{"compound": "BaNb2O6", "space_group": "C2/m", "system": "(110) surface, 10.8 Å film", "method": "HISS", "theoretical energy gap [eV]": 6.16, "lab value": "bulk BaNb2O6 (C2221): band gap 3.84 eV (powder, diffuse reflectance)"}
{"compound": "Na2Se4TaV", "space_group": "P-6m2", "system": "(11-20) facet, 8.6 Å slab", "method": "DFT (PBEsol)", "remark": "doubtful", "WF [eV]": 3.90}
{"compound": "Bi4NiPdPt2", "space_group": "P2/m", "method": "WC", "remark": "doubtful: it includes the strain energy of another functional's geometry", "enthalpy of mixing ΔH_mix from the P-3m1 end members NiPtBi2 and PdPtBi2 [meV/atom]": 8.906}
{"compound": "Zr6PtPd", "space_group": "I4/mmm", "system": "(100) surface, 11.7 Å film", "method": "r2SCAN+D3(BJ)-ATM", "density of states within about 0.2 eV of the Fermi energy [states/eV per atom]": 0.898}
{"compound": "BiSb5Sr8", "space_group": "I-4", "system": "neutral bismuth-on-antimony antisite defect (site 1 of 2), supercell size: 28 atoms", "method": "DFT (PBEsol)", "density of states within about 0.4 eV of the Fermi energy [states/eV per atom]": 0.718}
{"compound": "AlGa4NP4", "space_group": "Cm", "method": "r2SCAN meta-GGA", "orientationally averaged effective hole mass (harmonic average) [mₑ]": 0.348, "enthalpy of mixing ΔH_mix from the Imm2 end members Ga5NP4 and Al5NP4 [meV/atom]": -12.41}
{"compound": "Al5GaIn2S4Te4", "space_group": "Cm", "method": "PET-OMAD-S+D3(BJ) (machine-learned potential)", "E_f [eV per atom]": -0.44}
{"compound": "Ba2CaO6Te", "system": "(110)-oriented film, approximately 12 Å thick, with Se on the outermost O sites", "method": "r2SCAN meta-GGA", "ionization potential (IP) [eV]": 4.91}